Calculated properties

* ordered In0.25Ga0.75S in P3m1, trigonal, Pb atom occupying an In lattice site (PbIn), 1 in every 4 substituted: optB88-vdW calculated widest gap near the Fermi level 0.309 eV, calculated gap between filled and empty levels 0.000 eV
* C2Si in P3m1: MACE-MPA-0 (machine-learned potential) volume 9.0 Å³ per atom
* trirutile magnesium antimonate (100), 7.1 Å slab: PBE0@PBE calculated smallest direct gap 4.270 eV; vs experiment: bulk MgSb2O6 (P42/mnm): optical gap = 4.05 eV (the middle of three measurements from 3.86 to 4.3 eV, at an unstated temperature)
* Ta2Mo2CN in I-4m2, tetragonal: SevenNet-l3i5 (machine-learned potential) volume 13.1 Å³ per atom
* ordered SnS0.5Se0.5 in Pmc2_1, orthorhombic: DFT (LDA) (remark: doubtful: it includes the strain energy of another functional's geometry) formation energy -0.47 eV per atom
* LiInAsCl (11-20) in R3m, rhombohedral, 8.4 Å slab: HSE06@PBE electron affinity 3.35 eV
* HfSnS4 in C2/m, monoclinic, 2D sheet, 2 ML: PBE+D3(BJ) electron affinity 6.20 eV
* WPb2 in P6_222, hexagonal: DFT (r2SCAN) (remark: doubtful: it includes the strain energy of another functional's geometry) formation energy 1.11 eV per atom
* Mg4CdS5 in R3m, I substituting for S (site 1 of 5), 6.67% I: B3LYP calculated widest gap near the Fermi level 2.635 eV, calculated gap between filled and empty levels 0.000 eV
* Al2Pd3 in I4/mmm, tetragonal, neutral vacant Pd site (VPd) (14-fold site), Al-rich environment, 25 atoms per supercell: DFT (r2SCAN) formation energy 0.31 eV
* ScBN2 (001) in C2/m, monoclinic, 4.9 Å slab: SevenNet-0 (machine-learned potential) surface energy 0.59 J/m²
* ordered Ge1.5Si1.5N4 in Cc, monoclinic, Sb atom occupying a Ge lattice site (SbGe) (site 1 of 3), 1 in every 6 substituted: DFT (PBE) calculated widest gap near the Fermi level 1.223 eV, calculated gap between filled and empty levels 0.000 eV
* ordered WS1.5Se0.5 in Pmn2_1, orthorhombic, I atom occupying a Se lattice site (ISe), 1 in every 4 substituted: PBE+D3(BJ) lattice constant a 3.189 Å, lattice constant b 12.54 Å, lattice constant c 5.507 Å, mean distance from the doped site to its 3 nearest neighbours 2.778 Å, change in volume per atom 1.662 %
* α-quartz silica (0001) in P3_221, trigonal, 5.4 Å slab: HSE06@PBE calculated band gap 5.40 eV; vs experiment: bulk SiO2 (hexagonal, P3121): band gap = 8.9 eV (direct)
* fergusonite lanthanum niobate in C2/c, monoclinic: MACE-MPA-0+D3(BJ) (machine-learned potential) volume 14.0 Å³ per atom; vs experiment: volume = 13.95 Å³/atom (diffraction)
* ScIn2N3 (100) in Cmc2_1, orthorhombic, 16.0 Å slab: DFT (r2SCAN) calculated band gap 1.51 eV
* ordered Cd0.5Hg0.5Te (11-20) in P3m1, trigonal, 4.5 Å slab: DFT (LDA) electron affinity 3.62 eV
* Ca2Ag7 (001) in Cmcm, orthorhombic, 21.4 Å slab: SCAN (remark: doubtful: it includes the strain energy of another functional's geometry) surface energy 0.89 J/m²
* zirconium silicon sulfide (ZrSiS) in P4/nmm, tetragonal, (100) facet, 8.8 Å slab: DFT (PBEsol) surface energy 1.84 J/m²
* Au3Cd2 (001) in C2/m, monoclinic, 4.7 Å slab: DFT (PBEsol) (remark: doubtful: the k-mesh, or the interpolation on it, may be too coarse) density of states within about 0.2 eV of the Fermi level 0.264 states/eV per atom
* Li2TaNbO6 in C2, monoclinic: DFT (r2SCAN) (remark: doubtful: the cell and its end members may not have kept one structure) energy of mixing from LiNbO3 and LiTaO3 in the C2/m structure 0.765 meV/atom
* Be2Zn4Te3Se3 in Cm, monoclinic: PET-OMat-S (machine-learned potential) formation energy -0.54 eV per atom
* cadmium diarsenide (CdAs2) in I4_122, tetragonal: PET-OMat-S (machine-learned potential) volume 26.6 Å³ per atom
* GaAlNP in R3m, rhombohedral: DFT (PBE) density of states within about 0.4 eV of the Fermi level 0.169 states/eV per atom
* calcium fluoride (CaF2), (010) slab, approx. thickness 7 Å, Br instead of the outermost F: DFT (PBEsol) ionization energy 7.50 eV
* Cd2TiSnO6 in R3, rhombohedral, neutral H interstitial (H_i), 40-atom simulation cell: DFT (r2SCAN) largest shift of a host atom 0.352 Å
* Sc2AlN3 in P2_1/m, monoclinic: r²SCAN+D3(BJ)-ATM (remark: doubtful: it includes the strain energy of another functional's geometry) formation energy -1.91 eV per atom
* Cu2O in Pn-3m, (111) surface, 9.8 Å film: PBEsol+U electron affinity 4.41 eV; vs experiment: Cu2O (cuprite, Pn-3m): electron affinity = 3.1 eV (300 K, approximate)
* ordered Cd0.5Zn0.5Te in P3m1, trigonal: PBE0@PBE calculated band gap 2.19 eV
* chromium nitride (CrN) in P-6m2, hexagonal, (11-20) facet, 6.7 Å slab: r²SCAN+rVV10 work function 4.64 eV
* ordered Sn0.2Si0.3Ge0.5 in Cm, monoclinic, Sb atom occupying a Sn lattice site (SbSn) (site 1 of 2), 1 in every 6 substituted: rev-vdW-DF2 calculated gap between filled and empty levels 0.000 eV
* ThGeSe in I4/mmm, tetragonal: DFT (r2SCAN) density of states within about 0.4 eV of the Fermi level 0.187 states/eV per atom